First-principles data

Calculations on CoNi2 [I4/mmm] (-1% biaxial strain in the (001) plane) with r²SCAN (remark: without LO-TO splitting) yield a top optical phonon of 290 cm-1. Calculations on Ca5NbO6 [C2/m] (+2.4% uniaxial strain along [100], other dimensions held) with PBEsol (remark: without LO-TO splitting) yield a top optical phonon of 421 cm-1. With r²SCAN, we obtain for Ir4GeSi [P4/mmm] (remark: without LO-TO splitting) a top optical phonon of 377 cm-1. Calculations on L10 VIr (-0.5% biaxial strain in the (100) plane) with HSE06 (remark: without LO-TO splitting) yield a top optical phonon of 263 cm-1. With HSE06, we obtain for NbPtZn [P-6m2] (remark: without LO-TO splitting) a top optical phonon of 239 cm-1. With r²SCAN, we obtain for CsKBiF6 [P3m1] (remark: without LO-TO splitting) a top optical phonon of 469 cm-1. With PBEsol, we obtain for TaNb3C2N2 [P-6m2] (remark: without LO-TO splitting) a top optical phonon of 740 cm-1. With PBEsol, we obtain for β-tungsten diphosphide (+1% biaxial strain in the (001) plane) (remark: without LO-TO splitting) a top optical phonon of 531 cm-1. Measurements on unstrained WP2 (Cmc21) find a highest zone-centre phonon of 550 cm⁻¹ (single crystal, Raman scattering).